Computed values

With HSE06@PBE, we obtain for C1 S3 Zn1 (space group R-3c) a calculated smallest direct gap of 1.891 eV. With PBEsol, we obtain for LaYO3 (lanthanum yttrium oxide) (space group P3m1) (at 1.5 gigapascals) a calculated smallest direct gap of 4.338 eV. With HSE06@PBE, we obtain for rock-salt sodium fluoride (at 6 gigapascals) a calculated smallest direct gap of 9.120 eV. Experiment gives NaF (Fm-3m) at ambient pressure a band gap of 11.5 eV. Calculations on ordered Ge0.5Si0.5C (space group P-4m2) (+1% (100) biaxial strain) with PBEsol yield a calculated smallest direct gap of 1.692 eV. Calculations on Mg2Si (space group Fm-3m) (+1% biaxial strain in the (110) plane) with GW (G0W0 from PBE) yield a calculated smallest direct gap of 2.220 eV. As measured, unstrained Mg2Si (Fm-3m) has a smallest direct gap of 2.17 eV. With PBE, we obtain for Ga2PAs (space group P3m1) a calculated smallest direct gap of 0.665 eV. Experimentally, GaP0.5As0.5 (alloy, F-43m) has a smallest direct gap of 2.04 eV (polycrystal, 1e+17 carriers per cm³, 300 K, electroreflectance). With HSE06, we obtain for Al2 As3 B1 (space group I-4m2) a calculated smallest direct gap of 1.606 eV. Calculations on zinc-blende AlP (space group F-43m) (at 4.5 GPa) with GW (G0W0 from PBEsol) yield a calculated smallest direct gap of 4.480 eV. As measured, AlP (cubic, F-43m) at ambient pressure has a smallest direct gap of 3.6 eV (4.2 K, at Γ point). Calculations on 2H-tin disulfide (at 6 gigapascals) with LDA yield a calculated smallest direct gap of 1.265 eV. When SnS2 (CdI2 type, P-3m1) at ambient pressure is measured, the smallest direct gap is 2.88 eV (single crystal, forbidden direct transitions, optical absorption). Calculations on α-lithium aluminum oxide (space group R-3m) ([0001]–[1-100] shear strain: +3.38%) with HSE06@PBE yield a calculated smallest direct gap of 8.326 eV. With PBEsol, we obtain for Al1 B2 P3 (space group I-4m2) a calculated smallest direct gap of 0.576 eV. With PBE0@PBE, we obtain for rutile-type silica a calculated smallest direct gap of 8.256 eV. As measured, it has an optical gap of 8.75 eV (single crystal, 290 K, optical absorption threshold). With WC, we obtain for Cu2O (space group Pn-3m) a calculated smallest direct gap of 0.573 eV. As measured, Cu2O (Pn-3m) has a band gap of 2.02 eV. Calculations on MgCdTe2 (space group P3m1) with PBE yield a calculated smallest direct gap of 1.389 eV. With HSE06, we obtain for MgZn2O3 (space group I4/mmm) a calculated smallest direct gap of 4.447 eV. In the lab, MgZn2O3 (alloy, P63mc) shows a band gap of 3.99 eV (film, optical transmission). Calculations on Cs3Bi (cesium bismuthide) (space group Fm-3m) with HSE06@PBE yield a calculated smallest direct gap of 1.210 eV. With PBEsol, we obtain for Cl1 Cs1 O3 (space group R3m) (lattice fixed to that of RbO3Cl) a calculated smallest direct gap of 4.982 eV. Calculations on wurtzite BP (space group P63mc) (+3% uniaxial strain along [0001]) with LDA yield a calculated smallest direct gap of 2.556 eV. Measurements on BP (F-43m) find a smallest direct gap of 4.25 eV (film, photo- and electroreflectance). With HSE06@PBE, we obtain for Al1 Ca1 H1 Si1 (space group P3m1) (lattice fixed to that of SrAlSiH) a calculated smallest direct gap of 1.611 eV. Calculations on La1 O2 Rb1 (space group R-3m) (lattice fixed to that of KLaO2) with WC yield a calculated smallest direct gap of 3.207 eV. With r2SCANh, we obtain for wurtzite InN (space group P63mc) (+1.5% biaxial strain in the (0001) plane) a calculated smallest direct gap of 0.635 eV. In the lab, unstrained InN (P63mc) shows a band gap of 0.7 eV (photoluminescence). Calculations on ordered Sc0.5Ga0.5N (space group P3m1) with HSE06 yield a calculated smallest direct gap of 3.563 eV. With PBE, we obtain for zinc-blende ZnO a calculated smallest direct gap of 0.630 eV. As measured, it has a band gap of 3.27 eV (zinc blende). Calculations on hexagonal zinc sulphide (uniaxially strained by -3% along [0001]) with GW (G0W0 from PBE) yield a calculated smallest direct gap of 3.533 eV. In experiments on unstrained ZnS (2H, P63mc), the band gap is 3.91 eV (2 K, gap at Gamma). Calculations on K2S (space group Fm-3m) with GW (G0W0 from PBE) yield a calculated smallest direct gap of 4.158 eV. Calculations on GaAs (gallium arsenide) with GW (G0W0 from PBE) yield a calculated smallest direct gap of 1.000 eV. As measured, it has a band gap of 1.4 eV (cubic, 298 K). Calculations on Au1 Li3 O1 (space group Pm-3m) with PBEsol yield a calculated smallest direct gap of 0.832 eV. Calculations on AlSb (aluminum antimonide) (uniaxially strained by +3% along [110]) with HSE06 yield a calculated smallest direct gap of 2.107 eV. Experiment gives unstrained AlSb (F-43m) a smallest direct gap of 2.32 eV. Calculations on Ge1 Si2 (space group P3m1) with PBE0 yield a calculated smallest direct gap of 2.643 eV. Calculations on Rb1 S2 Y1 (space group R-3m) with rVV10 yield a calculated smallest direct gap of 2.855 eV. With RPBE, we obtain for ZnTe (space group F-43m) (+1% biaxial strain in the (111) plane) a calculated smallest direct gap of 0.907 eV. In experiments on unstrained ZnTe (F-43m), the band gap is 2.26 eV (298 K). With HSE06@PBE, we obtain for CdGeN2 (cadmium germanium nitride) (space group R-3m) a calculated smallest direct gap of 1.935 eV.